Simulation summary

Formula & Space group & Case & Functional & Result & expt. \\
\hline
NbSc₂UC₄ & P2/m, no. 10 & - & r²SCAN & nearest-neighbour Nb–C distance 2.25 angstrom; nearest-neighbour U–C distance 2.30 angstrom; nearest-neighbour Sc–C distance 2.38 angstrom & - \\
PrP & Fm3̄m, no. 225 & - & r2SCAN+rVV10 & bulk modulus 82 GPa & bulk modulus = 74 GPa (powder, high-pressure synchrotron X-ray diffraction) \\
GaSbTe₃ & P2₁/m, no. 11 & 121Sb Mössbauer spectroscopy & r2SCAN+rVV10 & Sb Mössbauer isomer shift with respect to InSb -6.10 mm/s; Mössbauer quadrupole coupling of antimony 1.01 mm/s; EFG V_zz (Sb) 2.30 ×10²¹ V/m²; quadrupole asymmetry parameter for antimony 1 & - \\
Pt₃Ir₃Hf₂ & Pmmm, no. 47 & - & r²SCAN & Hf 5d partial density of states at the Fermi level per eV per Hf atom 0.12; Ir 5d partial density of states at the Fermi level per eV per Ir atom 0.70; Pt 5d partial density of states at the Fermi level per eV per Pt atom 0.42 & - \\
C₁₄H₂₀CuN₄O₁₂Zn & P1̄, no. 2 & - & r2SCAN+rVV10 & spin splitting between the valence band edges 0.51 eV; energy of the other spin channel's band edge above the conduction band minimum 0.00 eV & - \\
Zn₂GeO₄ & P4₁22, no. 91 & - & r2SCAN shifted to the HSE06 gap & static refractive index n(0) 1.89; high-frequency relative permittivity 3.59; 589 nm refractive index 1.92; Δn (long-wavelength limit) 0.002; birefringence value (Δn) at λ = 589 nm 0.002; Abbe's number 42 & Zn2GeO4 (hexagonal, R-3): refractive index = 1.769 (at 589 nm, in the basal plane) \\
Ga₂NiLa₅ & Pbam, no. 55 & - & r²SCAN & ε_2 at 0.5 eV excluding the intraband (Drude) term 84; ε_2 at 0.75 eV excluding the intraband (Drude) term 60; ε_2 at 1 eV excluding the intraband (Drude) term 40; ε_2 at 1.25 eV excluding the intraband (Drude) term 33; ε_2 at 1.5 eV excluding the intraband (Drude) term 26; ε_2 at 2 eV excluding the intraband (Drude) term 20 & - \\
Sr2Ga2Sn3 & Cmcm & - & r²SCAN & spectral extent of optical hyperbolicity 0.00 eV; average imaginary part of the interband relative permittivity (800–2500 nm) 38 & - \\